Calculated properties

We ran r2SCAN-D4/SMD//B3LYP-D4 on Ge–H oxidation in Ge(SiH<sub>3</sub>)<sub>2</sub>F–H (SiGe cluster model) by H<sub>2</sub>O<sub>2</sub>(aq) (microsolvated by 3 additional H2O, c(etchant) = 1 mol/L, oxidation in multiple steps) (remark: this method missed its lab check; the change with temperature is unreliable; ωB97M-V's barriers for Ge and SiGe are far above those from measured etch rates) and found that its log10 of the per-bond transition state theory rate in s⁻¹ at 80 °C in 1 M etchant is -3.1.
When oxygen vacancy (V_O) close to the interface between amorphous HfO<sub>2</sub> and amorphous Al<sub>2</sub>O<sub>3</sub> (site in the amorphous Al<sub>2</sub>O<sub>3</sub> film, 0.5 Å off interface 2, bonds to 2 aluminum and 1 hafnium) is calculated with TASK (remark: one site in one model; the glass itself may hold the carrier; the same calculation in HSE06 missed its lab check), the defect level (0/-2) above E<sub>V</sub> of a-HfO<sub>2</sub> is 4.48 eV.
We ran rev-vdW-DF2 on Zr(NEtMe)4 adsorbed on bare Co(0001) (0.68 intact molecules per nm²) and found that its length of the shortest adsorbate-to-surface Zr-Co bond is 3.02 Å.
When the reaction Ni(EtCp)2* + O* → Ni(cyclo[C(CHCH3)CHCHCHCH])(EtCp)* + OH* on Ni(111) is calculated with harmonic transition-state theory on RPBE//rev-vdW-DF2 (remark: the barrier may be too low, as DFT didn't follow the whole path), the log10 of the forward rate coefficient in s⁻¹ per surface site at 200 °C, for unit coverages of the reactants is 2.6, the log10 of the forward rate coefficient in s⁻¹ per surface site at 300 °C, for unit coverages of the reactants is 4.4, the log10 of the forward rate coefficient in s⁻¹ per surface site at 400 °C, for unit coverages of the reactants is 5.6 and the log10 of the site-normalized backward rate constant in s⁻¹ at unit coverages, 300 °C is 5.4.
When MoO2Cl2 adsorbed on a full inhibitor layer of ethanol (bound by EtOH + OH* → C2H5O* + H2O; 3.4 per nm²) on model native oxide of W: a-WO<sub>3</sub>, 4.1 OH nm⁻² (1.46 nm² periodic slab, gas held at 10 Pa) is calculated with transition-state theory on rev-vdW-DF2//r2SCAN+rVV10 (remark: not checked against measurements; one patch of a glass that a learned potential made; with estimated vibrations), the common logarithm of the fraction of sites occupied by the intact molecule at equilibrium at 400 °C, disregarding reactions is -8.7.
As measured, Cu4O3 (I41/amd) has a volume of 12.09 Å³/atom (diffraction). We ran rev-vdW-DF2 on Cu4O3 [Fddd] (remark: open d shells are described poorly without a U) and found that its volume is 12 Å³ per atom.
We ran rev-vdW-DF2 on the reaction Al(CH3CH(CH2)CH3)* + H* → Al* + CH3CH(CH3)CH3* on Al/Rh-terminated RhAl(110) (remark: this method puts whole depositions too far uphill) and found that its surface reaction energy ΔE, each adsorbate in its own cell is 0.44 eV.
We ran scalar-relativistic r2SCAN on an isolated neutral Na–Co atom pair (energy: CM frame, scattering: classical, potential: repulsive part, state: lowest found) (remark: not checked against measurements) and found that its diffusion cross section at 100 eV is 2.68 Å², its diffusion cross section at 300 eV is 1.52 Å², its diffusion cross section at 1000 eV is 0.714 Å² and its diffusion cross section at 3000 eV is 0.331 Å².
When ScNi<sub>2</sub>Si<sub>2</sub> [I4/mmm] (r2SCAN-relaxed structure) is calculated with HSE06 + Boltzmann transport with a constant mean free path (remark: the same calculation in r2SCAN missed its lab check), the ordinary Hall effect (OHE) coefficient in a weak a-axis magnetic field at 295 K (negative for electrons) is 1.07 ×10⁻¹⁰ m³/C, the low-field ordinary Hall coefficient R<sub>H</sub> at 295 K for B ∥ c is -0.103 ×10⁻¹⁰ m³/C and the ordinary Hall effect (OHE) coefficient averaged over orientations at 295 K (weak field, negative for electrons) is 0.679 ×10⁻¹⁰ m³/C.
We ran DFT (LDA) on an antiparallel bilayer of HfSe2 sliding from AbC AcB to AbC BaC stacking (under a vertical pressure of 8 GPa, sites lettered from the bottom, anions in capitals) (remark: not checked against measurements) and found that its a (fixed at the monolayer value) is 3.674 Å, its change in the electrostatic potential discontinuity, top-side minus bottom-side vacuum is -250.4 mV, its half the magnitude of the change in 2D out-of-plane polarization on switching is 1.108 pC/m, its barrier height along the sliding path is 56.95 meV per unit cell, its lateral sliding barrier divided by the in-plane cell area is 4.871 meV Å⁻² and its maximum interlayer shear stress is 1149 MPa.
When randomly placed B atoms on N sites in HfN [Fm-3m] (2.9 per 100 lattice sites, or 6% of the N sites) is calculated with r2SCAN on PBEsol geometries, the density of states at the Fermi level is 0.30 states/(eV atom).
We ran HSE06 on r2SCAN+rVV10 geometries on a freestanding ZrO<sub>2</sub> membrane with (001) faces and 6 cation layers, derived from the polar oIII polymorph (Pca2_1) (polar axis: c, cell: 1x2 (53 Å²), adsorbates: OH⁻ (positive face) and H⁺ (negative face), pairs per cell: 3) (remark: this method missed its lab check; sensitive to the arrangement of H; the k-mesh can miss a band edge) and found that its bulk-referenced ionization potential of the positively polarized surface is 8.01 eV and its ionization energy from the bulk VBM at the negative polar surface is 7.44 eV.
When the reaction Hhfac* → hfac* + H* on Ru(0001) (Hhfac: hexafluoroacetylacetone (enol), hfac: hexafluoroacetylacetonate) is calculated with rev-vdW-DF2 (remark: this method missed its lab check), the E<sub>a</sub> from the adsorbed reactant is 0.73 eV and the TS energy vs. gas-phase reactant is -1.54 eV.
When the second transition state in the aqueous oxidation of the Ge-H bond of GeH(SiH3)F-H (a cluster model of SiGe) by peracetic acid (3 further explicit waters, etchant at 1 mol/L, multistep oxidation; at this point: Ge-O forms, H-O forms, Ge-H breaks and O-O breaks) is calculated with ωB97M-V/SMD//B3LYP-D4 (remark: probably too high, as this functional overestimates saddles with a long O-O bond), the WBI of the Ge–H bond to the leaving group is 0.64, the q<sub>IAO</sub>(central Ge) is 0.74 e, the IAO charge on the leaving H is 0.00 e and the Ge-O WBO (bond being formed) is 0.11.
When the gas-phase reaction HfCp2(NH2)2 → HfCp2(NH2) + NH2 is calculated with a collision-limit estimate on r2SCAN-D4//PBE0-D3(BJ) (remark: not checked against measurements), the log10 of an upper bound on the high-pressure rate constant in s⁻¹ at 200 °C is -19.6, the log10 of an upper bound on the high-pressure rate constant in s⁻¹ at 300 °C is -13.1 and the log10 of an upper bound on the high-pressure rate constant in s⁻¹ at 400 °C is -8.6.
We ran r2SCAN+rVV10 on Cu(100) with adsorbed CF<sub>2</sub> and no other surface species or termination layer (0.99 intact molecules per nm²) and found that its Bader charge on the adsorbate (net, positive for electron loss) is -0.40 e and its adsorbate-induced work function change is 0.17 eV.
When a P<sub>i</sub> center in h-boron nitride is calculated with DFT-HSE06 (remark: a lower state may be missing; a further charge may be stable; this method missed its lab check), the highest stable defect charge state is 3 e and the lowest value of q among the stable charge states is -2 e.
When the gas-phase dissociative ionization e⁻ + Te(SiH3)Cl → TeCl⁺ + SiH3 + 2 e⁻ is calculated with r2SCAN-D4//ωB97X-D3(BJ) (remark: not checked against measurements), the E<sub>th</sub> (thermochemical, 0 K) is 11.16 eV.
When a Ga atom (bonded to 5 O at 1.81 to 2.12 Å) in amorphous InGaZnO<sub>4</sub> quenched at 270 K/ps (quenched, defect-free, sample ID 5) is calculated with HSE06 on r2SCAN geometries (remark: such values missed their lab check; a learned potential made the glass), the ⁷¹Ga quadrupolar coupling constant C_Q is -23.2 MHz.
When the initial uptake of MoO2Cl2 after the inhibitor (diethylamino)trimethylsilane (100 Pa; a full layer wherever it stays) on bare Mo(110) versus amorphous SiO2 with 4.1 OH per nm² (precursor at 10 Pa) is calculated with transition-state theory on optB88-vdW//r2SCAN+rVV10 (no better than guessing on published processes) (remark: r2SCAN+rVV10 missed its lab check on sticking probabilities; first steps on ideal surfaces, not a film's selectivity; one patch of a glass that a learned potential made; the slab has a lower form; this approach missed its lab check on selectivity; uptake on Mo(110) is rough), the log10 of the uptake rate ratio of Mo(110) to SiO<sub>2</sub> at 250 °C is 10.9.
We ran B2GP-PLYP-D3(BJ)//ωB97X-D3(BJ) on the gas-phase dissociative ionization e⁻ + ZnCpEt → ZnCp⁺ + C2H5 + 2 e⁻ (remark: not checked against measurements) and found that its E<sub>th</sub> (thermochemical, 0 K) is 10.28 eV.
When the band of the symmetric Mo-N stretch of NH2 bonded to two Mo (mixed with the skeletal bend at Mo bonded to 10 Mo and N; one mode per cell) at the reacting site after the step NH3 → NH2* + H* (NH3 dissociates at a bond to H) on bare Mo(110) (1.1 nm² cell) is calculated with rev-vdW-DF2 (remark: the product may have lower forms), the mean bond distance of the stretching bonds is 2.172 Å.
We ran DFT-r2SCAN on an O atom (bonded to 2 In and 1 Ga; 3.19 Å from the defect) at interstitial H (charge +1; as a hydroxyl; nearest metals Zn at 2.3 Å, Zn at 2.4 Å, Ga at 2.5 Å, In at 2.9 Å and In at 2.9 Å) in amorphous In-Ga-Zn oxide (In:Ga:Zn = 2:1:3) (remark: such values missed their lab check; a learned potential made the glass) and found that its C_Q (e²qQ/h) of ¹⁷O is 4.09 MHz and its electric-field-gradient (EFG) asymmetry η is 0.27.
When an Au<sub>Mg</sub> center in B1 magnesium oxide (chemical potentials referenced to the elemental phases) is calculated with DFT-HSE06 (remark: not checked against measurements), the formation energy E<sub>f</sub> of the defect with charge -1 for a Fermi level at the top of the valence band is 11.77 eV.
We ran r2SCAN on r2SCAN+rVV10 geometries on intact adsorbed pyridine on α-cristobalite SiO<sub>2</sub>(101) surface with 4.9 single silanol groups per nm² (adsorbed at a surface density of 0.61 × 10¹⁴ per cm²) and found that its change in vacuum level on adsorption (after minus before) is -0.41 eV.
When the reaction Al(N(CH3)2)3* + Ni(tmeda)Cl2* → Al(N(CH3)2)3Cl* + Ni(tmeda)Cl* on Al/Ni-terminated NiAl(110) (tmeda: tetramethylethylenediamine) is calculated with RPBE//rev-vdW-DF2 (remark: only an estimate, as no saddle converged), the E<sub>act</sub> vs. separately adsorbed reactants is 0.94 eV.
When (Ti_MoV_S) pair in suspended monolayer 2H-MoS<sub>2</sub> is calculated with rev-vdW-DF2 (remark: such values missed their lab check), the E(−/2−) - E<sub>VBM</sub> is 1.74 eV, the E<sub>CBM</sub> - E(−/2−) is -0.01 eV and the ε(-1/-2) vs. vacuum is -4.42 eV.
We ran HSE06 on r2SCAN+rVV10 geometries on Sm-doped tetragonal (P42/nmc) ZrO<sub>2</sub> with Sm on 12.5% of cation sites and compensating vacancies on 3.12% of O sites (fully relaxed, single Zr<sub>28</sub>Sm<sub>4</sub>O<sub>62</sub> SQS) (remark: the same calculation in r2SCAN+rVV10 missed its lab check; a more distorted form of the stress-free polar phase is lower) and found that its energy difference from the polar Pca2_1 phase, E − E(Pca2_1) is -44.9 meV per formula unit.
We ran ωB97M-V/SMD//B3LYP-D4 with no outer waters on [B(HPO<sub>4</sub>)(OH)<sub>2</sub>]⁻(aq) (trigonal planar, singlet, ligand bound by 1 phosphoryl O, protonated at phosphoryl O; ligand, in any protonation state: phosphate) and found that its Wiberg bond order from B to the ligand's phosphoryl O is 0.92, its smallest WBI between B and coordinated OH⁻ is 1.01 and its maximum B–OH Wiberg bond index is 1.03.
When rutile TiO2 with 1 Al for Ti and 1 interstitial H in 8 formula units (lowest arrangement found, (110) film clamped to the lattice of RuO2, space group P1, the ideal rutile cell's axes a ≤ b, single domain at 0 K and fixed strain) is calculated with r2SCAN+rVV10 with PBEsol's Born charges and ε∞ (remark: this method missed its lab check; the cell is polar, so this may be a frozen ferroelectric's response; r2SCAN+rVV10 missed a lab check of how strain shifts anatase's soft mode; undoped rutile TiO2 comes out much too soft), the out-of-plane polarization change ΔP<sub>⊥</sub> under a field of 1 MV/cm applied in the softer sense is 15.56 μC cm⁻² and the energy-storage density W at 1 MV/cm normal to the film in the softer sense is 5.70 J/cm³.
When Ca2Pt2Cd [Immm] (r2SCAN structure, axes a < b < c) is calculated with DFT-r2SCAN, the average Fermi velocity is 7.66 ×10⁵ m/s.
We ran DFT-r2SCAN on interstitial beryllium diffusion in bixbyite indium oxide (path: the lowest for long-range travel, charge +2) (remark: a rival form or path lies close; not checked against measurements) and found that its minimum eigenvalue of ΔP<sub>ij</sub> = P<sub>ij</sub>(saddle) − ⟨P<sub>ij</sub>(ground state)⟩, averaged over orientations, P being the elastic dipole tensor (positive for expansion) is -14.4 eV, its intermediate principal component of the activation elastic dipole, saddle point minus orientation-averaged ground state (positive if it expands the crystal) is -3.2 eV and its ΔP<sub>max</sub>, largest principal elastic dipole of the transition state after subtracting the orientation-averaged ground-state dipole (positive for dilatation of the crystal) is 0.5 eV.